Calculated properties

DFT-r2SCAN gives Cu$_5$MoO$_4$ [No. 147] a magnetic moment of 0.00 μB per atom.
DFT-PBEsol predicts that Ti$_2$V$_4$CoAl$_3$ [No. 166] has a magnetic moment of 0.00 μB per atom.
r2SCAN+rVV10 gives Mg$_2$Sc$_2$Te$_5$ [No. 123] a magnetic moment of 0.00 μB per atom.
DFT-r2SCAN predicts that CaIn$_3$Ge$_4$ [No. 164] has a magnetic moment of 0.00 μB per atom.
DFT-r2SCAN gives NaSr$_7$Ti$_4$V$_4$N$_{16}$ [No. 8] a magnetic moment of 0.00 μB per atom.
DFT-r2SCAN gives Ca$_4$Y$_2$Mn$_3$Al$_9$ [No. 12] a magnetic moment of 0.00 μB per atom.
DFT-r2SCAN predicts that Cu$_3$(PO$_4$)$_2$ [No. 14] has a magnetic moment of 0.00 μB per atom.
r2SCAN+rVV10 gives PtCu$_2$P$_2$ [No. 65] a magnetic moment of 0.00 μB per atom.
DFT-r2SCAN predicts that Ni3AuS4 [R-3m] has a magnetic moment of 0.14 μB per atom.
r2SCAN+D4 gives Sc$_2$HPO [No. 156] a magnetic moment of 0.00 μB per atom.
r2SCAN+rVV10 predicts that BaCrAs [P4/nmm] has a magnetic moment of 0.00 μB per atom.
DFT-r2SCAN gives Sc$_4$Mg$_3$Ag$_3$ [No. 65] a magnetic moment of 0.00 μB per atom.
DFT-r2SCAN predicts that Mn$_2$Rh$_3$O$_7$(OH) [No. 11] has a magnetic moment of 0.00 μB per atom.
r2SCAN+U gives Ti$_2$WO$_6$ [No. 2] a magnetic moment of 0.00 μB per atom.
r2SCAN+U+rVV10 predicts that Pb$_4$Fe$_3$ScO$_4$(BO$_3$)$_4$ [No. 14] has a magnetic moment of 0.18 μB per atom.
DFT-r2SCAN gives SrY$_3$HfN$_5$ [No. 15] a magnetic moment of 0.00 μB per atom.
DFT-r2SCAN gives Fe$_6$Pd [No. 12] a magnetic moment of 2.45 μB per atom.
DFT-HSE06 predicts that Cs2Na2Tc2O3(PO4)2 [P-1] has a magnetic moment of 0.00 μB per atom.
DFT-PBEsol gives Hg2CdSe2 [R-3m] a magnetic moment of 0.00 μB per atom.
DFT-r2SCAN gives Cu$_3$RuO$_5$ [No. 14] a magnetic moment of 0.00 μB per atom.
DFT-r2SCAN gives Ni$_2$Pd$_7$Sb [No. 129] (remark: the magnetic order is undecided) a magnetic moment of 0.26 μB per atom.
DFT-r2SCAN gives Sr$_3$BiO$_5$ [No. 1] a magnetic moment of 0.00 μB per atom.
r2SCAN+rVV10 gives FeSnSe$_3$ [No. 11] a magnetic moment of 0.00 μB per atom.
DFT-r2SCAN gives double perovskite Sr$_2$CrOsO$_6$ [No. 148] a magnetic moment of 0.00 μB per atom. As measured, it has a saturation moment per atom of 0.022 μB (polycrystal, 4.5 K, vibrating-sample magnetometry up to 35 T).
r2SCAN+rVV10 predicts that Fe$_2$PdS$_4$ [No. 115] has a magnetic moment of 0.15 μB per atom.
r2SCAN+rVV10 gives Cu2HgSn2O4 [Cm] a magnetic moment of 0.00 μB per atom.
r2SCAN+rVV10 predicts that BiZn$_2$Mn$_2$GaTe$_4$ [No. 31] has a magnetic moment of 0.00 μB per atom.
DFT-r2SCAN predicts that YInN$_2$ [No. 31] has a magnetic moment of 0.00 μB per atom.
DFT-r2SCAN predicts that Mn$_3$BC [No. 63] has a magnetic moment of 1.47 μB per atom.
DFT-r2SCAN gives Co$_4$Rh$_5$Pt [No. 164] (remark: the magnetic order is undecided) a magnetic moment of 0.84 μB per atom.
DFT-r2SCAN predicts that Lu$_2$Fe$_3$CoSi$_4$ [No. 129] has a magnetic moment of 0.73 μB per atom.
r2SCAN+rVV10 predicts that Sr2PdO3 [Immm] has a magnetic moment of 0.00 μB per atom.